crystal, symmetry, case, theory, remark, result, observed
Si2CN4, Aea2, -, HSE06@PBE, -, calculated smallest direct gap 5.811 eV, -
CuAl5, Pmmn, P = 1.5 GPa, r²SCAN, -, lattice constant a 2.821 Å; lattice constant b 13.70 Å; lattice constant c 4.626 Å; density 3.686 g/cm³; mean distance to the nearest neighbour 2.673 Å; shortest distance from Cu to its first shell of neighbours 2.651 Å, -
hexagonal NbB2, -, -, LDA, -, density of states within about 0.2 eV of the Fermi level 0.333 states/eV per atom; mean Fermi velocity 8.325 10⁵ m/s, -
InGa3P3As, Amm2, -, PBE+D3, -, formation energy -0.36 eV per atom, -
MgSn5O6, Cm, +1.6% [010] uniaxial strain, PBE, -, "hole mass (harmonic mean over directions) 1.122 m_e; energy relative to the unstrained cell 2.054 meV/atom; uniaxial stress, positive in tension 2.371 GPa", -
BaTiSi3O9, P-6c2, -, PBE, -, calculated band gap 3.12 eV, -
PdPtTe2, P-3m1, -, PBEsol, -, volume 21.5 Å³ per atom, -
In3Cu5O4, C2/m, -, r²SCAN, doubtful: it includes the strain energy of another functional's geometry, formation energy -0.54 eV per atom, -
BaMgSTe, R3m, -, SevenNet-l3i5+D3(BJ) (machine-learned potential), -, elastic constant C44 22.37 GPa, -
ZrNbCN, P4/mmm, (001)-plane biaxial strain: +2.4%, r²SCAN, -, density of states within about 0.2 eV of the Fermi level 0.357 states/eV per atom; mean Fermi velocity 8.060 10⁵ m/s, -
Ti4CN3, R-3m, "+1.5% biaxial strain in the (0001) plane, other dimensions held", LDA, -, density of states within about 0.2 eV of the Fermi level 0.377 states/eV per atom, -
NbW3S8, P-6m2, -, PBE+D3(BJ), -, volume 17.7 Å³ per atom, -
ZrHf2NbN4, Cmmm, -, PBEsol, -, volume 11.3 Å³ per atom, -
GaS, -, "two-dimensional structure, in the GaSe lattice", PBEsol, -, ionization potential 6.02 eV, -
MnVO3, R-3, P = 1.5 GPa, PBE, -, change in volume -1.009 %, -
In3Ga3S2Se4, -, two-dimensional structure, HSE06@PBE, -, calculated band gap 2.63 eV, -
NbMn, Cmmm, -, PBE, -, lattice constant a 3.174 Å; lattice constant b 4.522 Å; lattice constant c 4.076 Å; density 8.393 g/cm³; mean distance to the nearest neighbour 2.583 Å, -
In2ScAlN4, Pm, -, PBEsol, -, lowest optical phonon at the zone centre (negative if imaginary) 89.94 cm⁻¹, -
MoRu2Ir2Al4, P3m1, -, CHGNet 0.3.0 (machine-learned potential), -, volume 17.4 Å³ per atom, -
KLaSn2O6, P4/mmm, -, PBEsol, without LO-TO splitting, highest zone-center phonon frequency 732 cm⁻¹, -
GeSi11, P3m1, -, MACE-MPA-0 (machine-learned potential), -, volume 20.6 Å³ per atom, -
WSeTe, P-6m2, -, optB86b-vdW, doubtful: it includes the strain energy of another functional's geometry, energy relative to the P63mc order 4.421 meV/atom, -
SnBiF, P3m1, -, PBE+D3(BJ), -, formation energy -0.83 eV per atom, -
Li2HgCrF7, Ima2, -, PBE+U, -, volume 12.8 Å³ per atom, -
CSnO4, C2, -, mBJ, doubtful, hole mass (harmonic mean over directions) 3.073 m_e, -
CeOSe, F-43m, in the CeOS lattice, LDA, -, mean distance to the nearest neighbour 2.586 Å; mean distance from the Se site to its 4 nearest neighbours 2.586 Å, -
Ge4SSe3, Pm, P = 4 GPa, PBE, -, calculated band gap 0.31 eV, "GeS0.25Se0.75 (alloy, Pnma): band gap = 1.27 eV (nanostructure, diffuse reflectance)"
VOCl, Pmmn, -2.4% biaxial strain in the (001) plane, LAK, -, net magnetic moment 0.67 μB per atom, -
AuInZr2O6, Pmm2, -, SevenNet-0 (machine-learned potential), -, lowest optical phonon at the zone centre (negative if imaginary) -52.09 cm⁻¹, -
LiInO2, P63/mmc, -, PBE, without LO-TO splitting, highest zone-center phonon frequency 887 cm⁻¹, -
Al4P3As, I-42m, -, rSCAN, -, elastic constant C13 64.38 GPa; elastic constant C33 132.8 GPa; elastic constant C44 64.95 GPa; Poisson's ratio (Hill average) 0.258; Vickers hardness (empirical estimate) 7.589 GPa; longitudinal speed of sound in a polycrystal 7.530 km/s, -
CaF2, Fm-3m, +2% biaxial strain in the (001) plane, PBE, -, density 3.000 g/cm³; mean distance to the nearest neighbour 2.413 Å; shortest distance from F to its first shell of neighbours 2.413 Å; longest distance from F to its first shell of neighbours 2.413 Å; strain normal to the (001) plane -0.997 %, "unstrained CaF2 (CaF2 type, Fm-3m): density = 3.18 g/cm³"